Calculated properties

PBE gives AlGaNSb (#25) a formation energy of -0.1 eV per atom.
PBE predicts that AgNaSc2Te4 (#123) has a lowest optical phonon at the zone centre (negative if imaginary) of -48.60 cm⁻¹.
GW (G0W0@PBE) gives hexagonal lanthanum oxide a calculated smallest direct gap of 5.905 eV. As measured, La2O3 (C-form, Ia-3) has an optical gap of 5.6 eV (film, onset of strong absorption, UV absorption edge).
PBE+D3(BJ) gives ordered AsSbSe0.5Te2.5 (#8) a mean distance from the As site to its 5 nearest neighbours of 2.887 Å.
PBE+D3(BJ) predicts that B2NP (#12) has a volume of 12 Å³ per atom.
PBE predicts that BSi2V (#160) has a density of states within about 0.2 eV of the Fermi level of 0.453 states/eV per atom and a mean Fermi velocity of 4.608 10⁵ m/s.
SCAN gives Al2O6SrZr (#155) a formation energy of -3.4 eV per atom.
PBE gives fluorite ceria (remark: without LO-TO splitting) a highest zone-center phonon of 415 cm⁻¹. When it is measured, the highest zone-centre phonon is 464 cm⁻¹ (cubic fluorite, ceramic, 300 K, Raman scattering).